DFT results

tetragonal yttrium chromate(V) (I4_1/a) ((001) in-plane biaxial strain of +1%) was studied in GGA-PBE, where its unit-cell parameter a equals 5.090 Å, its lattice constant c equals 11.23 Å, its volumetric mass density equals 4.677 g/cc, its average distance from each atom to its closest neighbor equals 1.833 Å, its shortest bond length from Y to its first coordination sphere equals 2.374 Å and its maximum distance from Y to its first-shell neighbors equals 2.409 Å. When unstrained YCrO4 (I41/a) is measured, a = 5, c = 11.259 Å (synchrotron powder XRD).

orthorhombic GeIr5Mn2P2 (Pbam) was studied in GGA-PBE, where its unit-cell parameter a equals 9.096 Å, its b lattice parameter equals 9.173 Å and its lattice constant c equals 3.498 Å.

monoclinic Al3CuHf2 (Cm) ((001) in-plane biaxial strain of -1%) was studied in GGA-PBEsol, where its unit-cell parameter a equals 9.610 Å, its b lattice parameter equals 4.247 Å, its lattice constant c equals 6.227 Å, its volumetric mass density equals 8.457 g/cc, its average distance from each atom to its closest neighbor equals 2.581 Å and its shortest bond length from Al to its first coordination sphere equals 2.414 Å.

Within r2SCAN meta-GGA, Tl2SnCl6 (Fm-3m) is found to have a unit-cell parameter a of 10.02 Å, a volumetric mass density of 4.886 g/cc, an average distance from each atom to its closest neighbor of 2.688 Å, a shortest bond length from Cl to its first coordination sphere of 2.444 Å and a maximum distance from Cl to its first-shell neighbors of 2.444 Å. In experiments on Tl2SnCl6 (Fm-3m), a = 9.99 Å (K2PtCl6 type (J1_1)).

orthorhombic Co2Dy3Ge3 (Cmcm) was studied in GGA-PBE, where its unit-cell parameter a equals 4.169 Å, its b lattice parameter equals 10.45 Å and its lattice constant c equals 14.01 Å.

chalcopyrite beryllium silicon nitride (uniaxially strained by -1.2% along [001]) was studied in GGA-PBE, where its unit-cell parameter a equals 4.089 Å, its lattice constant c equals 8.069 Å, its volumetric mass density equals 3.205 g/cc, its average distance from each atom to its closest neighbor equals 1.758 Å, its shortest bond length from Be to its first coordination sphere equals 1.774 Å and its maximum distance from Be to its first-shell neighbors equals 1.774 Å. When unstrained BeSiN2 (wurtzite, P63mc) is measured, the density is 3.24 g/cm³ (calculated from lattice parameters, X-ray).

monoclinic AuCoNi2Si4 (Pm) was studied in GGA-PBEsol, where its unit-cell parameter a equals 5.237 Å, its b lattice parameter equals 3.438 Å, its lattice constant c equals 5.689 Å, its volumetric mass density equals 7.873 g/cc, its average distance from each atom to its closest neighbor equals 2.292 Å and its lattice angle β of the conventional cell equals 90.66 deg.

Within r2SCAN meta-GGA, hexagonal C2SiTi3 (P6_3/mmc) (uniaxially strained by +1% along [1-100]) is found to have a unit-cell parameter a of 3.093 Å, a lattice constant c of 17.65 Å, a volumetric mass density of 4.472 g/cc, an average distance from each atom to its closest neighbor of 2.208 Å, a shortest bond length from C to its first coordination sphere of 2.091 Å and a maximum distance from C to its first-shell neighbors of 2.202 Å. Measurements on unstrained C2SiTi3 (P63/mmc) find a = 3.058, c = 17.623 Å (diffraction) and a density of 4.5 g/cm³ (polycrystal, 298 K).

Within GGA-PBEsol, orthorhombic ordered Ga0.75Al0.25As (Pmm2) ((100) in-plane biaxial strain of +1%) is found to have a unit-cell parameter a of 3.988 Å, a b lattice parameter of 8.104 Å, a lattice constant c of 5.713 Å, a volumetric mass density of 4.819 g/cc, an average distance from each atom to its closest neighbor of 2.460 Å and a shortest bond length from Ga to its first coordination sphere of 2.459 Å.

Within GGA-PBE, Na2MgC2O6 (R-3) (at 7.5 GPa) is found to have a unit-cell parameter a of 4.887 Å, a lattice constant c of 15.79 Å, a volumetric mass density of 2.904 g/cc, an average distance from each atom to its closest neighbor of 1.539 Å, a shortest bond length from Na to its first coordination sphere of 2.273 Å and a maximum distance from Na to its first-shell neighbors of 2.273 Å. As measured, Na2MgC2O6 (R-3) at ambient pressure has a = 4.942, c = 16.406 Å (single crystal, single-crystal X-ray diffraction). As measured, Na2MgC2O6 (eitelite, R-3) at ambient pressure has a density of 2.737 g/cm³.

Within GGA-PBEsol, a 2D slab of PdPtS2Se2 (uniaxial ε = +0.75% along the shortest lattice translation) is found to have a unit-cell parameter a of 5.555 Å, a b lattice parameter of 5.617 Å, an average distance from each atom to its closest neighbor of 2.282 Å, a thickness between the outermost atoms of 1.634 Å, a shortest bond length from Se to its first coordination sphere of 2.389 Å and a maximum distance from Se to its first-shell neighbors of 2.417 Å.

C54 titanium disilicide was studied in GGA-PBEsol, where its unit-cell parameter a equals 4.762 Å, its b lattice parameter equals 8.182 Å, its lattice constant c equals 8.498 Å, its volumetric mass density equals 4.174 g/cc, its average distance from each atom to its closest neighbor equals 2.523 Å and its closest interatomic contact involving titanium equals 2.535 Å. In the lab, TiSi2 (Fddd) shows a = 4.8, b = 8.268, c = 8.552 Å (diffraction, on the paper's own axes) and a density of 4 g/cm³ (300 K).

Within GGA-PBEsol, monoclinic Cd4Mg3SeTe6 (Cm) ((001) in-plane biaxial strain of +1%) is found to have a unit-cell parameter a of 15.13 Å, a b lattice parameter of 4.575 Å, a lattice constant c of 13.36 Å, a volumetric mass density of 4.929 g/cc, an average distance from each atom to its closest neighbor of 2.742 Å and a shortest bond length from Cd to its first coordination sphere of 2.654 Å.

A sheet of Sb3InSe2Te4 was studied in GGA-PBE, where its unit-cell parameter a equals 4.219 Å, its b lattice parameter equals 7.349 Å, its average distance from each atom to its closest neighbor equals 2.919 Å, its thickness between the outermost atoms equals 7.023 Å, its shortest bond length from Sb to its first coordination sphere equals 2.893 Å and its maximum distance from Sb to its first-shell neighbors equals 3.200 Å.

monoclinic ordered MoS0.25Te1.75 (Pm) was studied in rev-vdW-DF2, where its unit-cell parameter a equals 6.031 Å, its b lattice parameter equals 3.486 Å, its lattice constant c equals 13.98 Å, its volumetric mass density equals 7.396 g/cc, its average distance from each atom to its closest neighbor equals 2.651 Å and its lattice angle β of the conventional cell equals 90.09 deg.

Within GGA-PBE, Mg7SiN6 (Ibam) (+1.6% biaxial strain in the (001) plane) is found to have a unit-cell parameter a of 5.577 Å, a b lattice parameter of 10.44 Å, a lattice constant c of 11.32 Å, a volumetric mass density of 2.843 g/cc, an average distance from each atom to its closest neighbor of 2.003 Å and a shortest bond length from N to its first coordination sphere of 1.769 Å.

Within GGA-PBEsol, WFe (Cmmm) is found to have a unit-cell parameter a of 3.129 Å, a b lattice parameter of 4.188 Å, a lattice constant c of 4.076 Å, a volumetric mass density of 14.90 g/cc, an average distance from each atom to its closest neighbor of 2.569 Å and a shortest bond length from W to its first coordination sphere of 2.569 Å.

Within GGA-PBE, half-Heusler HfNiSn (F-43m) is found to have a unit-cell parameter a of 6.115 Å, a volumetric mass density of 10.34 g/cc, an average distance from each atom to its closest neighbor of 2.648 Å, a shortest bond length from Ni to its first coordination sphere of 2.648 Å and a maximum distance from Ni to its first-shell neighbors of 2.648 Å. When HfNiSn (F-43m) is measured, a = 6.076 Å (laboratory powder XRD) and the density is 10.5 g/cm³ (AgAsMg type, powder, X-ray density).

LaLuF6 (P2/m) was studied in GGA-PBE, where its unit-cell parameter a equals 4.485 Å, its volumetric mass density equals 5.581 g/cc and its lattice angle β of the conventional cell equals 90.52 deg.

Within GGA-PBEsol, tetragonal As2Ba2Mn3O2 (I-4m2) is found to have a unit-cell parameter a of 4.056 Å, a lattice constant c of 19.80 Å, a volumetric mass density of 6.336 g/cc, an average distance from each atom to its closest neighbor of 2.374 Å, a shortest bond length from Ba to its first coordination sphere of 2.719 Å and a maximum distance from Ba to its first-shell neighbors of 2.731 Å.

A 2D slab of CdMoO6Te was studied in DFT-LDA, where its unit-cell parameter a equals 5.169 Å, its average distance from each atom to its closest neighbor equals 1.842 Å, its thickness between the outermost atoms equals 7.620 Å, its shortest bond length from Mo to its first coordination sphere equals 1.687 Å and its maximum distance from Mo to its first-shell neighbors equals 1.841 Å.

hexagonal ordered Ni2Si0.5Ge0.5 (P-6m2) was studied in GGA-PBEsol, where its unit-cell parameter a equals 3.926 Å, its lattice constant c equals 4.973 Å, its volumetric mass density equals 8.393 g/cc and its average distance from each atom to its closest neighbor equals 2.326 Å.

tetragonal Ca2O6ScV (I4/m) ((001) in-plane biaxial strain of +1%) was studied in GGA-PBE, where its unit-cell parameter a equals 5.500 Å, its lattice constant c equals 7.846 Å, its volumetric mass density equals 3.807 g/cc, its average distance from each atom to its closest neighbor equals 2.018 Å, its shortest bond length from O to its first coordination sphere equals 1.869 Å and its maximum distance from O to its first-shell neighbors equals 2.102 Å.

trigonal Ga2Ge2Te5 (P-3m1) ((0001) in-plane biaxial strain of +2.4%) was studied in rev-vdW-DF2, where its unit-cell parameter a equals 4.220 Å, its volumetric mass density equals 6.183 g/cc and its average distance from each atom to its closest neighbor equals 2.871 Å.

Within GGA-PBEsol, cubic In3La (Pm-3m) is found to have a unit-cell parameter a of 4.706 Å, a volumetric mass density of 7.703 g/cc and an average distance from each atom to its closest neighbor of 3.327 Å. As measured, it has a = 4.732 Å.

Within GGA-PBE, trigonal ordered In0.5Ga0.5As (P3m1) (at p = 6 GPa) is found to have a unit-cell parameter a of 4.076 Å, a lattice constant c of 6.767 Å, a volumetric mass density of 5.702 g/cc, an average distance from each atom to its closest neighbor of 2.468 Å and a mean distance d_avg of the 4 nearest atoms from the As site of 2.512 Å.

trigonal ordered SnS1.75Se0.25 (P3m1) (uniaxially strained by +3% along [0001]) was studied in PBE+D3(BJ), where its unit-cell parameter a equals 3.680 Å, its lattice constant c equals 24.07 Å, its volumetric mass density equals 4.577 g/cc, its average distance from each atom to its closest neighbor equals 2.597 Å, its shortest bond length from Se to its first coordination sphere equals 2.687 Å and its maximum distance from Se to its first-shell neighbors equals 2.687 Å.

rhombohedral CPbSiSn (R3m) was studied in rev-vdW-DF2, where its unit-cell parameter a equals 3.199 Å, its lattice constant c equals 27.03 Å, its volumetric mass density equals 7.609 g/cc and its average distance from each atom to its closest neighbor equals 2.253 Å.

Within GGA-PBEsol, PdNiSi2 (Pmc21) (+1% uniaxial strain along [001]) is found to have a unit-cell parameter a of 3.355 Å, a b lattice parameter of 5.837 Å, a lattice constant c of 5.400 Å, a volumetric mass density of 6.950 g/cc, an average distance from each atom to its closest neighbor of 2.328 Å and a shortest bond length from Pd to its first coordination sphere of 2.399 Å.

Within rev-vdW-DF2, orthorhombic Al2BGaN4 (Pmm2) (at p = 8 GPa) is found to have a unit-cell parameter a of 2.936 Å, a b lattice parameter of 5.883 Å, a lattice constant c of 5.278 Å, a volumetric mass density of 3.470 g/cc, an average distance from each atom to its closest neighbor of 1.659 Å and a shortest bond length from B to its first coordination sphere of 1.465 Å.

CuAlO2 (Cmc21) (at 2.5 GPa) was studied in GGA-PBEsol, where its unit-cell parameter a equals 3.045 Å, its b lattice parameter equals 5.631 Å, its lattice constant c equals 9.781 Å, its volumetric mass density equals 4.852 g/cc, its average distance from each atom to its closest neighbor equals 1.799 Å and its mean distance d_avg of the 4 nearest atoms from the Al site equals 1.832 Å. Experiment gives CuAlO2 (rhombohedral, R-3m) at ambient pressure a density of 5.104 g/cm³ (X-ray).

hexagonal LaCl3 (P63/m) (-1.6% biaxial strain in the (0001) plane) was studied in GGA-PBE, where its unit-cell parameter a equals 7.471 Å, its lattice constant c equals 4.434 Å, its volumetric mass density equals 3.800 g/cc, its average distance from each atom to its closest neighbor equals 2.945 Å, its shortest bond length from Cl to its first coordination sphere equals 2.945 Å and its maximum distance from Cl to its first-shell neighbors equals 3.448 Å. When unstrained LaCl3 (P63/m) is measured, the density is 3.82 g/cm³. When unstrained LaCl3 (hexagonal, P63/m) is measured, a = 7.483, c = 4.364 Å.